Compound	Space group	Case	lab value	Theory	Volume [Å³ per atom]
LaAu₂Al₃	P6/mmm	-	-	DFT-PBE	20.0
filled skutterudite CeFe₄As₁₂	-	ISPIN = 1	-	DFT-r2SCAN	16.6
Te7SCl2	P1	-	-	r2SCAN+D4	36.1
Ti2Ir6B	Fm-3m	-	-	DFT-r2SCAN	13.7
U3N2S	P-3m1	-	-	DFT-r2SCAN	16.8
Cs2LuInCl6	Fm-3m	-	-	DFT-r2SCAN	35.2
SrSm₂BeO₅	I4/mcm	-	-	DFT-r2SCAN	12.4
SrGd2Al2O7	I4/mmm	-	-	DFT-r2SCAN	11.3
SnGe₂O₆	P4₂/mnm	-	-	DFT-PBEsol	10.3
trirutile Ta₂VO₆	-	-	volume 11.05 Å³/atom (diffraction)	DFT-HSE06	11.6
Ba₂CuO₂F₂	I4/mmm	-	-	DFT-r2SCAN	16.8
Rb₂AgF₄	Cmce	-	-	DFT-r2SCAN	19.2
LaThO2N	P3m1	-	-	DFT-HSE06	16.1
Ba2TiO4	Fmm2	-	Ba2TiO4 (P21/c): volume 17.61 Å³/atom (diffraction)	DFT-r2SCAN	15.4
hexagonal KLiSO₄	-	-	volume 14.12 Å³/atom (diffraction)	DFT-r2SCAN	14.1
La2MgCoO6	C2	-	-	r2SCAN+U	14.9